{"compound": "orthorhombic InS", "space_group": "Pnnm", "system": "(001) surface, 3.9 Å film", "method": "DFT (PBEsol)", "E_surf [J/m^2]": 0.19}
{"compound": "monoclinic Sn2Ge2SeTe3", "space_group": "Cm", "system": "(010)-oriented surface, film thickness 6.5 Å", "method": "HSE06@PBE", "ionisation energy [eV]": 5.00}
{"compound": "monoclinic PbGeO2", "space_group": "Pc", "method": "rev-vdW-DF2", "average interlayer spacing [angstrom]": 5.520}
{"compound": "orthorhombic NiPdGe", "space_group": "Amm2", "system": "(010)-oriented surface, film thickness 5.5 Å", "method": "MACE-MPA-0 (machine-learned potential)", "E_surf [J/m^2]": 1.46}
{"compound": "CuAlSe2", "space_group": "Amm2", "system": "sheet, 1 layer", "method": "rev-vdW-DF2", "work function φ [eV]": 4.64}
{"compound": "monoclinic SnSiGe2", "space_group": "Pm", "method": "DFT (PBE)", "electronic density of states near the Fermi level (within about 0.4 eV) [states/eV per atom]": 0.075}
{"compound": "orthorhombic AlGa2Sb3", "space_group": "Imm2", "system": "(100)-oriented surface, film thickness 6.6 Å", "method": "DFT (PBE)", "mean nearest-neighbour distance [angstrom]": 2.688, "film thickness (nucleus to nucleus) [angstrom]": 4.927, "shortest interatomic contact [angstrom]": 2.674}
{"compound": "SnPtS4", "space_group": "C2/m", "system": "sheet, 2 layers", "method": "HSE06@PBE", "ionisation energy [eV]": 6.61}
{"compound": "tetragonal Al3BN4", "space_group": "P-42m", "system": "silicon-on-aluminum substitution (Si_Al) (site 2 of 2), biaxial ε_∥ = +2.4% on (001), doping level 1/12", "method": "DFT (PBEsol)", "a-axis length [angstrom]": 4.297, "c lattice constant [angstrom]": 4.152, "doped-site bond distance d_avg, averaged over the 4 nearest neighbours [angstrom]": 1.745, "atomic volume change ΔΩ/Ω_0 [%]": 1.371}
{"compound": "monoclinic Al2SbBi", "space_group": "Pm", "system": "neutral antimony-site vacancy (V_Sb) (site 1 of 3), supercell size: 24 atoms, reference: pure elements", "method": "DFT (r2SCAN)", "remark": "doubtful: it includes the strain energy of another functional's geometry", "defect formation enthalpy ΔH_f [eV]": 3.76}
{"compound": "corundum-type In2O3", "space_group": "R-3c", "method": "SevenNet-l3i5 (machine-learned potential)", "B_0 [GPa]": 151, "expt.": "bulk modulus = 215.1 GPa (hexagonal)"}
{"compound": "Cd4Se3S", "space_group": "P-43m", "method": "DFT (PBEsol)", "remark": "doubtful", "static dielectric constant κ": 12.4}
{"compound": "tetragonal V3B2", "space_group": "P4/mbm", "system": "(100)-oriented surface, film thickness 5.7 Å", "method": "DFT (r2SCAN)", "electronic density of states near the Fermi level (within about 0.2 eV) [states/eV per atom]": 0.832}
{"compound": "rhombohedral ferric oxide (Fe2O3)", "space_group": "R-3c", "method": "DFT (PBEsol)", "average volume per atom [A^3/atom]": 8.4, "expt.": "Fe2O3 (C2/c): volume = 10.07 Å³/atom (293 K, diffraction)"}
{"compound": "PbCdTe2", "space_group": "R3m", "system": "sheet, 1 layer", "method": "PBE+D3(BJ)", "ΔH_f [eV/atom]": -0.04}
{"compound": "monoclinic SnTiSSe3", "space_group": "Pm", "system": "ultrathin sheet, 2L", "method": "r2SCAN+rVV10", "electronic density of states near the Fermi level (within about 0.2 eV) [states/eV per atom]": 0.181}
{"compound": "hexagonal MoWS4", "space_group": "P-6m2", "system": "neutral molybdenum on the sulfur site (Mo_S) (next to 3 Mo), 24 atoms/cell", "method": "B3LYP", "calculated max. energy gap near E_F [eV]": 1.472, "calculated energy separation between the highest filled and lowest empty states [eV]": 1.472, "net μ_spin per cell [Bohr magnetons]": 2, "largest single-site spin moment (m_max) [Bohr magnetons]": 2.025, "expt.": "undoped MoWS4 (alloy, P63/mmc): band gap = 1.4 eV (photoluminescence at ambient conditions)"}
{"compound": "rhombohedral magnesium thioaluminate (MgAl2S4)", "space_group": "R-3m", "system": "ultrathin sheet, 1L", "method": "PBE+D3(BJ)", "m_e* [mₑ]": 0.35}
{"compound": "rhombohedral chromium(III) chloride", "space_group": "R-3", "system": "ultrathin sheet, 1L", "method": "vdW-DF-cx", "total magnetic moment per atom [Bohr magnetons per atom]": 0.75}
{"compound": "Hf3TiAuZn", "space_group": "Cm", "method": "optB88-vdW", "electronic density of states near the Fermi level (within about 0.4 eV) [states/eV per atom]": 0.645}
{"compound": "orthorhombic CaSrSi", "space_group": "Pnma", "system": "(100)-oriented surface, film thickness 8.1 Å", "method": "hybrid DFT (HSE06)", "calculated lowest direct band-gap energy E_dir [eV]": 0.571}
{"compound": "monoclinic In6TeSe2S3", "space_group": "Cm", "method": "rev-vdW-DF2", "remark": "doubtful: it includes the strain energy of another functional's geometry", "In2SeS–In2TeS mixing energy (R3m endmembers as reference) [meV atom⁻¹]": -0.986}
{"compound": "rhombohedral Ge2STe", "space_group": "R3m", "method": "PET-OMat-S (machine-learned potential)", "average volume per atom [A^3/atom]": 24.6}
{"compound": "rhombohedral Ga2In3P4As", "space_group": "R3m", "system": "(11-20)-oriented surface, film thickness 4.1 Å", "method": "DFT (PBE)", "E_surf [J/m^2]": 0.45}
{"compound": "monoclinic Bi2Sb4Se3Te6", "space_group": "C2/m", "system": "ultrathin sheet, 2L", "method": "PBE+D3(BJ)", "electron affinity (EA) [eV]": 4.42}
{"compound": "GaSe", "space_group": "P-6m2", "system": "As substituting for Se (site 2 of 2), under -0.75% of biaxial strain in the (0001) plane, 1 in 16", "method": "PBE+D3(BJ)", "remark": "doubtful", "net μ_spin per cell [Bohr magnetons]": 0.208, "largest single-site spin moment (m_max) [Bohr magnetons]": 0.021}
{"compound": "rhombohedral cadmium chloride (CdCl2)", "space_group": "R-3m", "system": "ultrathin sheet, 3L", "method": "rev-vdW-DF2", "cleavage energy E_cl [J/m^2]": 0.20}
{"compound": "trigonal Mg2SSe", "space_group": "P3m1", "system": "(11-20)-oriented surface, film thickness 8.3 Å", "method": "hybrid DFT (HSE06)", "ionisation energy [eV]": 6.98}
{"compound": "monoclinic NbS2Cl2", "space_group": "C2/m", "system": "ultrathin sheet, 2L", "method": "DFT-LDA", "electron affinity (EA) [eV]": 4.29}
{"compound": "hexagonal LiHg3", "space_group": "P6_3/mmc", "system": "(0001)-oriented surface, film thickness 4.8 Å", "method": "DFT (r2SCAN)", "remark": "doubtful", "electronic density of states near the Fermi level (within about 0.2 eV) [states/eV per atom]": 0.597}
{"compound": "orthorhombic CsO3Cl", "space_group": "Pmn2_1", "system": "(100)-oriented surface, film thickness 16.4 Å", "method": "DFT (PBEsol)", "electron affinity (EA) [eV]": 1.04}
{"compound": "rhombohedral Ga3InCd2O8", "space_group": "R-3m", "system": "neutral interstitial indium (In_i), supercell size: 28 atoms, reference: pure elements", "method": "MACE-MPA-0 (machine-learned potential)", "defect formation enthalpy ΔH_f [eV]": 4.46}